Crystal & Symmetry & Case & experimental value & Functional & Remark & Result \\
\hline
rhombohedral Au$_{2}$NiSn & R3m, No. 160 & +1.8% [1$\bar{1}$00]/[0001] shear strain & - & PBEsol & - & mean density of states in a window of roughly ±0.2 eV centred on E$_{F}$ 0.545 states/eV per atom; average electron speed at the Fermi level 6.224 10⁵ m/s; strain energy E$_{s}$ 0.278 meV per atom; shear component of the stress tensor 0.283 GPa \\
hexagonal Fe$_{3}$SnTe$_{2}$ & P6$_{3}$/mmc, No. 194 & - & - & rVV10 & - & lowest zone-center optical phonon frequency (negative if imaginary) 19.77 cm-1 \\
tetragonal Mg$_{2}$AuInS$_{4}$ & I$\bar{4}$2m, No. 121 & +3% biaxial strain in (001), no Poisson relaxation & - & PBE0-1/3 & - & calculated E$_{gap}$ 3.29 eV \\
tetragonal Ag$_{2}$CoSnS$_{4}$ & I$\bar{4}$, No. 82 & -0.5% isotropic strain within the (001) plane & - & PBEsol & - & net spin moment 0.00 μB/atom \\
hexagonal Ta$_{4}$Ni$_{3}$ & P6/mmm, No. 191 & - & - & r²SCAN+rVV10 & - & V/N 14.4 Å³ per atom \\
RbSeO2F & P21/m & - & - & TASK & doubtful & hole effective mass (harmonic mean over directions) 4.424 m_e \\
tetragonal La$_{2}$YO$_{2}$ & I4/mmm, No. 139 & ε = +3.6% along [100], all other strain components zero & - & PBEsol & - & mean density of states in a window of roughly ±0.2 eV centred on E$_{F}$ 1.466 states/eV per atom; strain energy E$_{s}$ 9.346 meV per atom; axial stress under uniaxial loading (tensile positive) 2.933 GPa \\
trigonal ordered Mg$_{0.5}$Cd$_{0.5}$Se & P3m1, No. 156 & - & - & LDA & - & formation energy -0.85 eV/atom \\
hexagonal YRu$_{3}$AlAs & P$\bar{6}$m2, No. 187 & - & - & HSE06 & doubtful & mean density of states in a window of roughly ±0.2 eV centred on E$_{F}$ 0.617 states/eV per atom \\
orthorhombic Hf$_{2}$Nb$_{3}$AlN$_{6}$ & Amm2, No. 38 & - & - & HSE06 & - & V/N 10.6 Å³ per atom \\
Fe4Co2PtNi3 & Amm2 & - & - & r2SCAN & - & mean density of states in a window of roughly ±0.2 eV centred on E$_{F}$ 0.662 states/eV per atom; near-E$_{F}$ spin polarization -60.72 %; largest on-site spin moment 3.068 μB \\
triclinic C$_{8}$H$_{6}$N$_{2}$O$_{2}$S$_{4}$ & P$\bar{1}$, No. 2 & at a pressure of 2 GPa & C8H6N2O2S4 (P-1) at ambient pressure: volume 12.81 Å³/atom (298 K, diffraction) & rVV10 & - & V/N 11.1 Å³ per atom \\
tetragonal Ti$_{2}$Ag & I4/mmm, No. 139 & - & - & PBEsol & - & V/N 16.6 Å³ per atom \\
BeLi2SiTe4 & I-42m & - & - & r2SCAN & - & m$_{e}$* 0.29 m_e \\
monoclinic LaNiAl & C2/m, No. 12 & +2.25% [010]/[100] shear strain & - & HISS+SOC & - & mean density of states in a window of roughly ±0.2 eV centred on E$_{F}$ 0.358 states/eV per atom; strain energy E$_{s}$ 1.798 meV per atom; shear component of the stress tensor 1.239 GPa \\
monoclinic Sn$_{2}$Pb$_{2}$HgSe$_{5}$ & Cm, No. 8 & - & - & PBEsol & - & calculated E$_{gap}$ 0.00 eV \\